DFT results

- zinc-blende ZnS (F-43m), at 3 GPa: GW (G0W0@PBE) calculated bandgap energy 3.5 eV; vs observed: ZnS (sphalerite, F-43m) at ambient pressure: band gap = 3.7 eV (0 K)
- delta-TiH2 (Fm-3m), at 4 GPa: PBE density of states within about 0.2 eV of the Fermi energy 0.569 states/eV per atom, average band velocity magnitude at EF 1.930 10⁵ m/s
- AlB2-type ScB2, P = 5 GPa: PBEsol unit cell dimension a 3.106 Å, cell parameter along the c axis 3.454 Å, crystallographic density Dx 3.830 g/cm3, average nearest-neighbor distance 2.026 Å, smallest first-neighbour distance of boron 1.793 Å, d_max from B to its first coordination shell 1.793 Å; vs observed: ScB2 (AlB2 type, P6/mmm) at ambient pressure: a = 3.148 Å (X-ray powder diffraction), density = 3.67 g/cm³ (298 K)
- HfTaC2 (P4/nmm): r²SCAN c33 653.8 GPa, c44 204.5 GPa, Hill-averaged Poisson ratio 0.194, isotropic aggregate VP 6.583 km s⁻¹, polycrystalline transverse sound velocity 4.055 km s⁻¹, Debye temperature from elastic constants 586.1 K
- rock-salt BP: GFN1-xTB (tight binding) cell volume per atom 11 Å³ per atom; vs observed: BP (F-43m): volume = 11.77 Å³/atom (diffraction)
- rock-salt KBr (Fm-3m): PET-OMAD-S (machine-learned potential) (remark: without LO-TO splitting) highest-frequency Γ mode without LO–TO splitting 109 1/cm; vs observed: KBr (Fm-3m): highest zone-centre phonon = 115 cm⁻¹ (film, far-infrared transmission)
- PbTiO3 (P4mm, tetragonal), P = 8 GPa: HSEsol calculated direct gap Eg,dir 2.788 eV
- TiCu (P4/mmm), on the lattice of MoCu: PBE density of states within about 0.2 eV of the Fermi energy 0.894 states/eV per atom, average band velocity magnitude at EF 4.373 10⁵ m/s, largest on-site spin moment 0.000 Bohr magnetons
- α-Ti, biaxially strained by +3% in the (0001) plane: MEAM (force field) strain-induced change in total energy 18.36 meV/atom, average in-plane stress (tensile positive) 5.286 GPa
- Ni3RhAl4 (Im-3m, cubic): PBEsol formation energy -0.7 eV per atom
- Ag2PtCl6 (Fm-3m, cubic): SCAN conduction-band effective mass 0.53 m₀
- MgZnO2 (P4/mmm), +2.4% biaxial strain in the (001) plane: PBEsol strain component in the direction normal to (001) -1.964 %
- Na4Mg3ZnAs4 (I-42m, tetragonal): PBEsol formation energy -0.6 eV per atom
- B3N2As (I-4m2, tetragonal): PBEsol calculated direct gap Eg,dir 0.894 eV
- LiPN2 (I-42d, tetragonal), +2% axial strain along [100] at fixed cross-section: AM05 conduction-band effective mass 0.46 m₀
- BAl2PAs2 (P3m1): PET-OMat-S (machine-learned potential) formation energy -0.2 eV per atom